First-principles data

- C2H4O2N2 (space group P2_1/c, #14): HSE06 calculated band gap 4.8 eV
- Fr5NpO6 (space group C2/m): HSE06 calculated band gap 3.2 eV
- C10H7CuN7O (space group P-1, #2): HSE06 calculated band gap 3.8 eV
- TcSc6O12 (space group R-3, #148): HSE06 calculated band gap 1.8 eV
- monazite-type VPrO4: r2SCAN (remark: 4f levels left out) calculated band gap 3.9 eV; vs expt.: VPrO4 (I41/amd): band gap 3.06 eV (optical absorption)
- Cu5Se4O12Cl2 (space group P2_1/c, #14): r2SCAN+U calculated band gap 1.8 eV
- AlMo2Sc (space group P4mm, #99): r2SCAN calculated band gap 0.0 eV
- TcCoAcO6 (space group P312, #149): HSE06 calculated band gap 1.9 eV
- Ra2Am(BO3)2 (space group C2/m): HSE06 calculated band gap 0.8 eV
- K3ErV2O8 (space group P-3m1): HSE06 (remark: 4f levels left out) calculated band gap 5.0 eV
- PbCm2Si2S8 (space group Cc, #9): r2SCAN calculated band gap 2.6 eV
- CH3Cl (space group Cmc2_1, #36): HSE06 calculated band gap 7.2 eV